Calculated properties

| Compound | Space group | Case | measured | Functional | Result |
|---|---|---|---|---|---|
| hexagonal La2O3 | P-3m1 | biaxially strained by +0.5% in the (0001) plane | unstrained La2O3 (Ia-3): volume 18.62 Å³/atom (diffraction) | SevenNet-0 (machine-learned potential) | cell volume per atom 16.7 Å^3/atom |
| rock-salt CaSe | - | under uniaxial strain of +1.2% in the [111] direction | unstrained CaSe (Fm-3m): refractive index 2.292 (at 555 nm); unstrained CaSe (rock-salt, Fm-3m): electronic permittivity 5.1 | GGA-PBEsol | lowest Γ-point phonon frequency excluding acoustic modes (imaginary reported as negative) 179.1 cm^-1; ε∞ (isotropic average) 5.828; n∞ (orientational average) 2.414; optical anisotropy Δn (ne − no) 0.005 |